Simulation summary

Ba3STe2 (space group P-3m1, No. 164); evGW0@r²SCAN; computed E_gap: 2.97 eV
RbAgTiF6 (space group P312, No. 149); HSE06 hybrid DFT; computed E_gap: 4.94 eV
YMn2Ge2 (space group I4/mmm); r2SCAN meta-GGA; computed E_gap: 0.00 eV
Nb2Tl (space group I4/mmm, No. 139); MS1; computed E_gap: 0.00 eV
GaAlAsSb (space group Pmm2, No. 25), at 4.5 GPa; GAM; computed E_gap: 0.37 eV
Zr4Pd4Li3Ag (space group Imm2); r²SCAN+SOC; computed E_gap: 0.00 eV
La2AlSi2 (space group Immm), on the lattice of La2InSi2; MS0; computed E_gap: 0.00 eV
BaSr5SSe3Te2 (space group Cm, No. 8); GW (G₀W₀@HSE06); computed E_gap: 3.11 eV
white P (space group P-1, No. 2), at 1.5 GPa; DD-r²SCANH; computed E_gap: 3.62 eV [experiment: P (fibrous red phosphorus, P-1) at ambient pressure: band gap = 1.9 eV]
2H-CdI2 (space group P-3m1); HSEsol; computed E_gap: 3.17 eV [experiment: band gap = 3.48 eV (an indirect gap, at 77 K, by optical absorption, on a single crystal)]
w-BN, +0.5% biaxial strain in the (11-20) plane; revM11; computed E_gap: 11.92 eV [experiment: unstrained BN (phase not stated): band gap = 6.4 eV (300 K, indirect)]
K2RbBiF6 (space group R3, No. 146); r2SCAN meta-GGA; computed E_gap: 5.33 eV
MgPb4Se5 (space group R3m, No. 160); GW (G₀W₀@r²SCAN); computed E_gap: 1.23 eV
RhPt2Sn (space group P4/mmm, No. 123), +1.2% uniaxial strain along [110]; HSE06 hybrid DFT; computed E_gap: 0.00 eV
Hf3S3SeTe2 (space group P31m), +1.12% shear strain between [11-20] and [0001]; HSE06+D3(BJ); computed E_gap: 0.50 eV
In2GaAlAsSb3 (space group Cm, No. 8); HSE06 hybrid DFT; computed E_gap: 0.67 eV